{"formula": "Cl6 Cu2 Te1", "sg": "R3̄", "case": "two-dimensional (2D) nanosheet, 1 layer", "xc": "r2SCAN+D3(BJ)", "ΔH_f [eV/atom]": -0.6}
{"formula": "Bi3 O14 Sb5", "sg": "P1", "xc": "DFT (PBEsol)", "ΔH_f [eV/atom]": -1.3}
{"formula": "As2 Ca1 Mg4 P2 Sr1", "sg": "Cmmm", "xc": "DFT (PBEsol)", "ΔH_f [eV/atom]": -0.8}
{"formula": "Hf1 N1 Ta2", "sg": "P4/nmm", "xc": "r2SCAN meta-GGA", "ΔH_f [eV/atom]": -0.9}
{"formula": "Fe1 Ga3", "sg": "P4₂/mnm", "experimental value": "formation enthalpy = -99.2 kJ/mol, or -0.257 eV/atom (powder, 298 K, direct synthesis calorimetry)", "xc": "DFT (PBEsol)", "ΔH_f [eV/atom]": -0.3}
{"formula": "Zr3HfTi2GeSi2", "sg": "Amm2", "xc": "MS-B86bl", "remark": "doubtful: it includes the strain energy of another functional's geometry", "ΔH_f [eV/atom]": -0.8}
{"formula": "Cd1 Ga3 Pd8", "sg": "P1", "xc": "r2SCAN meta-GGA", "ΔH_f [eV/atom]": -0.5}
{"formula": "Ge2 S1 Se1", "sg": "P2₁/c", "case": "two-dimensional (2D) nanosheet, 1 layer", "xc": "rev-vdW-DF2", "ΔH_f [eV/atom]": -0.2}
{"formula": "Pt1 Se6 Ta2", "sg": "C2/m", "xc": "optB88-vdW", "remark": "doubtful: it includes the strain energy of another functional's geometry", "ΔH_f [eV/atom]": -0.7}
{"formula": "6H-perovskite Ba₃CaRu₂O₉", "xc": "r2SCAN+rVV10", "remark": "not the ground state; doubtful: it includes the strain energy of another functional's geometry", "ΔH_f [eV/atom]": -2.4}
{"formula": "Ba3 Ga4 Ru4", "sg": "I4̄3m", "xc": "AM05", "ΔH_f [eV/atom]": -0.2}
{"formula": "Ga4 Ge2 Sc3", "sg": "P6̄2m", "xc": "PET-MAD-S 1.6 (machine-learned potential)", "ΔH_f [eV/atom]": -0.6}
{"formula": "Fe4 Ge2 Sc3 Si2", "sg": "Immm", "xc": "SOGGA", "remark": "not the ground state", "ΔH_f [eV/atom]": -0.7}
{"formula": "Zr2Nb3TaGe4", "sg": "Pm", "xc": "r2SCAN meta-GGA", "ΔH_f [eV/atom]": -0.6}
{"formula": "Pt5 W1", "sg": "Cmmm", "xc": "HSE06 hybrid DFT", "remark": "doubtful: it includes the strain energy of another functional's geometry", "ΔH_f [eV/atom]": -0.3}
{"formula": "C5 Hf1 Ti4", "sg": "C2/m", "xc": "HSE06 hybrid DFT", "remark": "doubtful: it includes the strain energy of another functional's geometry", "ΔH_f [eV/atom]": -1.0}